compound	space group	case	theory	result	experimental value
wurtzite MgSe	P63mc	-	vdW-DF-cx	bulk elastic modulus 45 GPa	MgSe (Fm-3m): bulk modulus 62.8 GPa (powder, energy-dispersive X-ray diffraction under pressure)
delafossite CuInO2	R-3m	+2.25% biaxial strain in the (11-20) plane, other dimensions held	PBEsol	strain energy 14.84 meV per atom; direction-averaged in-plane stress σip (positive for tension) 7.345 GPa	-